When orthorhombic Ir1 Ti1 (Cmmm) (+1.5% (001) biaxial strain, out-of-plane dimension fixed) is calculated with hybrid DFT (HSE06), the D(E) averaged from about 0.2 eV below to about 0.2 eV above E_F is 0.301 states/eV per atom, the mean Fermi speed is 4.002 10⁵ m/s, the total energy per atom referenced to zero strain is 12.31 meV per atom and the average in-plane stress (tensile positive) is 8.666 GPa.
We ran PET-OMAD-S (machine-learned potential) on orthorhombic Al1 B1 In2 Sb4 (Amm2) and found that its bulk elastic modulus is 52 GPa.
We ran DFT-PBEsol on orthorhombic Mo1 Ni2 (Immm) (with the lattice vectors of MoPt₂) (remark: without LO-TO splitting) and found that its top zone-centre optical mode is 147 cm-1.
When cubic Al1 O1 Y3 (Pm-3m) is calculated with DFT (r2SCAN), the ρ(300 K) is 31 uOhm cm.
We ran LAK on tetragonal Ga2 N1 P1 (P4/mmm) and found that its atomic volume is 14 A^3/atom.
We ran DFT-PBEsol on D022 TaPt₃ (I4/mmm) and found that its directionally averaged resistivity–mean free path product is 14.32 10⁻¹⁶ Ω m², its in-plane ρλ product is 15.89 10⁻¹⁶ Ω m², its product of resistivity and electron mean free path along the c direction is 11.96 10⁻¹⁶ Ω m², its polycrystalline Poisson's ratio ν (Hill average) is 0.313, its isotropic aggregate V_P is 4.731 km/s and its transverse acoustic velocity v_T in polycrystalline form is 2.469 km/s.
We ran M08-SO on tetragonal Hf1 O4 Sn1 (I-4m2) (-0.8% (110) biaxial strain) and found that its calculated bandgap energy is 7.8 eV.
When cubic N2 P1 Tl1 (Fd-3m) (with the lattice vectors of CsPN₂) is calculated with GAM, the lowest zone-centre optic mode frequency (negative when imaginary) is -71.65 cm-1.
We ran r²SCAN+D3(BJ) on tetragonal Al1 Mg2 Na1 S4 (I-42m) (-2.4% (100) biaxial strain) and found that its total energy per atom referenced to zero strain is 5.665 meV per atom and its average in-plane stress (tensile positive) is -1.746 GPa.
We ran DFT-PBEsol on Mg3Rh3Ge (R-3m) and found that its bulk elastic modulus is 125 GPa.
When monoclinic Bi1 Br3 (C2/m) is calculated with hybrid DFT (HSE06), the calculated smallest direct gap is 3.482 eV.
When tetragonal Au1 C1 Sc2 Ti1 (P4/mmm) (external pressure of 4 GPa) is calculated with PET-OMat-S (machine-learned potential), the lowest zone-centre optic mode frequency (negative when imaginary) is 77.36 cm-1.
When tetragonal Co1 Ge2 Ir1 Lu1 (I-4m2) (+1.5% (001) biaxial strain, out-of-plane dimension fixed) is calculated with DFT (LDA), the D(E) averaged from about 0.2 eV below to about 0.2 eV above E_F is 0.561 states/eV per atom.
We ran MACE-MPA-0 (machine-learned potential) on orthorhombic Al1 Ga1 Rh4 Sn2 (Pmmm) (with the lattice vectors of Co₄GaAlSn₂) and found that its lowest zone-centre optic mode frequency (negative when imaginary) is 86.16 cm-1.
We ran PET-OMat-S (machine-learned potential) on trigonal Al3 Cu2 Ni1 (P-3m1) and found that its formation enthalpy is -0.4 eV atom⁻¹.
We ran r²SCAN+D3(BJ)-ATM on Ba3La4O9 (R3) and found that its ⟨ε_∞⟩ is 3.965, its static refractive index n(0) averaged over directions is 1.991 and its birefringence (n_e − n_o) is -0.014.
We ran r²SCAN+D3(BJ) on monoclinic Ge1 Mg1 O3 (P2₁/m) and found that its calculated bandgap energy is 3.9 eV. In the lab, Ge1 Mg1 O3 (Pbca) shows an optical gap of 5.68 eV (polycrystal, 295 K, diffuse reflectance).
When HfAuGa (F-43m) (+3% biaxial strain in the (001) plane) is calculated with DFT (r2SCAN), the total energy per atom referenced to zero strain is 18.18 meV per atom and the average in-plane stress (tensile positive) is 4.846 GPa.
When orthorhombic Cu1 Hf1 Ni1 Rh1 (Pmmm) is calculated with DFT (r2SCAN), the a-axis length is 3.596 angstrom, the unit-cell edge length b is 3.886 angstrom, the lattice parameter c is 3.952 angstrom, the ρ_calc is 12.14 g/cm3 and the average nearest-neighbour interatomic distance is 2.647 angstrom.
When SnSe2 (I4/mcm) is calculated with DFT (LDA), the lowest zone-centre optic mode frequency (negative when imaginary) is -52.62 cm-1.
We ran hybrid DFT (HSE06) on LuCuOTe (P4/nmm) and found that its bulk elastic modulus is 82 GPa.
We ran HSE06+BSE on LiNbO3 (P4mm) and found that its lowest direct exciton binding energy is 0.603 eV, its energy of the lowest optically active exciton is 3.575 eV, its energy at which optical absorption first reaches 10 per micrometre is 3.474 eV, its reflectivity R(λ = 589 nm) is 13.95 % and its n(589 nm) is 2.192. In experiments on LiNbO3 (R3c), the refractive index is 2.29 (at 633 nm, zero field).
We ran MACE-MPA-0+D3(BJ) (machine-learned potential) on cubic F4 Ge1 (I-43m) (external pressure of 2 GPa) and found that its lowest zone-centre optic mode frequency (negative when imaginary) is 129.2 cm-1.
We ran vdW-DF3-opt1 on Sc2AsPS8 (P1) and found that its formation enthalpy is -1.0 eV atom⁻¹.
We ran TPSS on hexagonal Al1 Mo2 (P6₃/mmc) and found that its D(E) averaged from about 0.2 eV below to about 0.2 eV above E_F is 0.817 states/eV per atom.
When orthorhombic Fe1 O1 (Cmc2₁) (with the lattice vectors of CoO) is calculated with DFT (r2SCAN), the D(E) averaged from about 0.4 eV below to about 0.4 eV above E_F is 0.532 states/eV per atom, the highest Γ-point phonon frequency of the simulation cell is 427.3 cm-1 and the largest atomic spin magnetic moment is 3.479 Bohr magnetons. In the lab, Fe1 O1 (Fm-3m) shows an ordered moment of 4.03 μB (for Fe, for the composition Fe₀.₉₉O, at 8 K, by neutron diffraction, on a powder).
We ran vdW-DF2 on TiAl3-type Pd₃In (external pressure of 7.5 GPa) and found that its atomic volume is 17 A^3/atom.
We ran M05-2X on trigonal F6 Li2 Sn1 (P-31m) and found that its calculated bandgap energy is 12.1 eV.
When orthorhombic Au1 Pd1 Si2 Sr1 (F222) is calculated with PET-OMat-S (machine-learned potential), the atomic volume is 19 A^3/atom.
We ran DFT (r2SCAN) on triclinic In4 S2 Se1 Te3 (P1) and found that its mean bond length at the Se site for 3-fold coordination is 2.665 angstrom.
When tetragonal Ag1 Cu1 Hg1 Se4 Sn1 (I-4) is calculated with DFT-PBEsol, the bulk elastic modulus is 58 GPa.
We ran DFT (r2SCAN) on trigonal Al6 C6 Ca1 Mg2 (P-31m) and found that its mean κ_lat (T = 300 K) is 13.44 W m⁻¹ K⁻¹, its lattice thermal conductivity perpendicular to the c axis at 300 K is 15.48 W m⁻¹ K⁻¹, its c-axis phonon thermal conductivity κ_ph at T = 300 K is 9.375 W m⁻¹ K⁻¹ and its direction-averaged lattice contribution to the thermal conductivity at 300 K with every element isotopically pure is 13.65 W m⁻¹ K⁻¹.